Computed values

Q: What does PBE give for CoAuSi2(010) surface (Pmc2_1) (12.0-Å-thick slab)?
A: The theoretical band gap Eg is 0.00 eV.

Q: What does PW91 give for HfGeSn2O8 (Immm)?
A: The electron band mass is 0.22 mₑ.

Task: estimate the PBEsol result for the (001) surface of TiSiGe (P2/c) (6.3 Å film).
Answer: γ_surf 1.84 J/m^2

Task: estimate the LDA result for FeCoNi (C2/m).
Answer: E_f 0.02 eV/atom

Q: What does PBE give for a neutral Fe-site vacancy (VFe) (12-fold site) in Mo3Fe3N (Fd-3m) (supercell size: 28 atoms, reference: pure elements) (remark: not the ground state; doubtful)?
A: The E_form is 1.66 eV.

Task: estimate the PBEsol result for a neutral C interstitial in A15 Nb3Ge (Pm-3n) (32-atom cell).
Answer: maximum displacement of a host atom from its unrelaxed position 0.544 Å

Q: What does vdW-DF-C09 give for BaNi2P2(100) surface (I4/mmm) (7.9-Å-thick slab)?
A: The near-Fermi-level density of states (DOS, window half-width ≈ 0.2 eV) is 0.851 states/eV per atom.

Q: What does PBEsol give for Al3In (Pm-3m)?
A: The atomic volume is 18.6 Å^3/atom.

Q: What does PBE give for VCrTe3 (R-3)?
A: The near-Fermi-level density of states (DOS, window half-width ≈ 0.4 eV) is 0.717 states/eV per atom, the near-EF spin polarization is 78.33 % and the maximum spin magnetic moment on a single atom is 3.160 Bohr magnetons.

Q: What does MACE-MPA-0 (machine-learned potential) give for the (10-10) surface of BaCu (P63/mmc) (11.6 Å film)?
A: The γ_surf is 0.46 J/m^2.

Q: What does PBE give for LaSi2NbO8(100) surface (I-4m2) (3.4-Å-thick slab)?
A: The E_vac − E_VBM is 6.68 eV.

Q: What does PBE give for Ti2TaNbCo12 (I4/mmm) (remark: doubtful: it includes the strain energy of another functional's geometry)?
A: The E_f is -0.21 eV/atom.

Task: estimate the PBE result for hexagonal FeGe (P6/mmm).
Answer: total magnetic moment per atom 0.68 μ_B/atom
In experiments on FeGe (cubic B20, P213), the saturation moment per atom is 0.5 μB.

Task: estimate the HSE06@PBE result for Li2PNO2 (Cmc21).
Answer: theoretical maximum gap around the Fermi energy 7.492 eV and theoretical gap between the highest occupied and lowest unoccupied levels 7.492 eV

Q: What does r²SCAN+D4 give for Sb2SSeTe (R3m)?
A: The E_f is -0.23 eV/atom.

Q: What does PBEsol give for ordered Ga0.5Al0.5P(11-20) surface (R3m) (3.9-Å-thick slab)?
A: The γ_surf is 0.76 J/m^2.